Calculated properties

1. Si8TaTi4V3 (Pmm2, #25), neutral vanadium-on-Ti antisite (site 4 of 4), 32 atoms per supercell: r²SCAN+SOC DOS near EF (about ±0.4 eV) 0.582 states/eV per atom
2. AgBaInP2 (C2/m, #12): vdW-DF-C09 (remark: doubtful: it includes the strain energy of another functional's geometry) E_f -0.49 eV atom⁻¹
3. Bi3InSe6 (P2_1/m, #11), (010) slab, 4.1 Å thin film: HSE06 calculated bandgap 1.90 eV; vs expt.: Bi1.5In0.5Se3 (alloy, R-3m): band gap = 0.6 eV (film, optical)
4. AlInN2 (R3m, #160), substitutional C on the N site (next to 1 Al and 3 In), sublattice concentration 1/16: MACE-MPA-0 (machine-learned potential) ΔE_sub 2.80 eV
5. CuIr4 (I4/m, #87), substitutional Ag on the Ir site, 3.12% Ag doping: rMS-RPBEl DOS near EF (about ±0.4 eV) 0.920 states/eV per atom
6. HfMoSb4 (Cm, #8), substitutional Sn on the Sb site (next to 3 Hf and 2 Mo), sublattice concentration 1/32: PBEsol ΔE_sub 0.42 eV
7. In3Sn (I4/mmm, #139), substitutional Ga on the Sn site, sublattice concentration 1/8: r2SCAN (remark: doubtful) DOS near EF (about ±0.4 eV) 0.395 states/eV per atom
8. LaIr2SnSb (Cmme), Ga substituting for Sn, 1 in 6: r2SCAN ΔE_sub -0.19 eV
9. PtSeTe (P-3m1, #164), 2D sheet, 3 layers thick: rev-vdW-DF2 WF 5.26 eV
10. ClCuSe2 (P2_1/c, #14): HSE06+D3(BJ) calculated bandgap 1.56 eV; vs expt.: band gap = 1.45 eV
11. AlRh6V (P4/mmm, #123), neutral H at an interstitial site, 32 atoms per supercell: r2SCAN displacement d_max of the most displaced host atom 0.093 angstrom
12. Hf2Ir3Sc2 (C2/m, #12): r2SCAN length of lattice vector b 4.536 angstrom, cell length c 7.908 angstrom, crystal density 12.80 g/cm^3, average nearest-neighbour interatomic distance 2.758 angstrom, average distance d_avg from Hf to the 7 nearest atoms 2.770 angstrom